Computed values

r²SCAN with HSE06 band edges predicts that antisite Mg on the Zn sublattice in ordered Mg0.25Zn0.75Se (No. 215) (in the growth regime where the defect forms most readily) has a formation energy ΔEf with the Fermi level at the center of the bandgap of 0.02 eV.
r²SCAN+rVV10 gives the (101) facet of AgCuIn2Te4 (No. 82) (Cu termination above Te and Ag, from the bulk band edges) a CBM depth below vacuum of 4.54 eV.
r²SCAN+rVV10 with HSE06 band edges predicts that F on Se's site in AgGaTeSe (Cc) has a (−1/+1) defect level above the top of the valence band of 0.73 eV and a (−1/+1) defect level below the bottom of the conduction band of 0.56 eV.
r2SCAN gives the (100) facet of Heusler Pd2HfIn (2 Pd termination above HfIn and, on the other side, HfIn termination above 2 Pd) a mean surface excess energy per unit area of 1.83 J/m2 and an average of the principal surface stresses (mean of both faces, tension positive) of 2.6 N/m.
r²SCAN+rVV10 with HSE06 band edges gives a vacancy on the Se sublattice in K2ThSeS2 (No. 12) (remark: further charges may be stable) a (+1/+2) defect level above the top of the valence band of 1.89 eV, a (+1/+2) defect level below the bottom of the conduction band of 1.77 eV, a (0/+1) defect level above the top of the valence band of 3.01 eV and a donor ionization energy (0/+1) of 0.66 eV.
HSE06 gives CdBr2 (No. 166) a theoretical bandgap in the monolayer limit of 4.57 eV.
r2SCAN gives the (010) surface of AgPSe (Pnma) (ending in AgPSe over AgPSe) a Δz of surface Ag (positive away from the slab center) of -0.61 Å, a Δz of surface P (positive away from the slab center) of -0.22 Å and a Δz of surface Se (positive away from the slab center) of 0.14 Å.
r2SCAN predicts that a dilute Al dopant in Nb3Cr3N (No. 227) (remark: it replaces Cr) has a solution energy at the solubility limit of -0.05 eV and a volume change of -0.2 Å³ per solute atom.
r²SCAN+rVV10 with HSE06 band edges predicts that C incorporated on the As sublattice in ordered GaSb0.25As0.75 (No. 215) (in the growth regime where the defect forms most readily) has a defect formation energy of the 0 charge state for EF at the valence band edge of 2.06 eV and a defect formation energy of the -1 charge state for EF at the valence band edge of 2.09 eV.
r²SCAN+rVV10 gives the (112) surface of InAlSb2 (P-4m2) (ending in InAlSb2 over InAlSb2) a direction-averaged surface stress (tensile positive) of 0.5 N/m.
r²SCAN+rVV10 gives Bi2SbTe3 (No. 164) a theoretical band-gap energy of 0.00 eV.
r²SCAN+U predicts that the (011) facet of β-NiC2O4 (O termination above O and C) has a surface energy per unit area of 0.35 J/m2.
HSE06 predicts that the (10-17) facet of ordered Mg0.5Cd0.5O (No. 166) (half a layer of O termination above Cd, from the bulk band edges) has an IP of 6.21 eV.
r²SCAN+rVV10 gives the (110) facet of CsCuBr3 (No. 20) (Cs termination above Br, from the bulk band edges) an IP of 5.24 eV.
r2SCAN predicts that the (11-21) facet of β-Pt2Si (2 Si termination above 2 Pt) has a work function Φ of 5.30 eV. Experimentally, Pt2Si (I4/mmm) has a work function of 5.17 eV (photoemission in ultrahigh vacuum).
r²SCAN+rVV10 with HSE06 band edges gives N incorporated on the O sublattice in TaOI2 (No. 12) an acceptor ionization energy (−1/0) of 0.58 eV and a (−1/0) defect level below the bottom of the conduction band of 1.09 eV.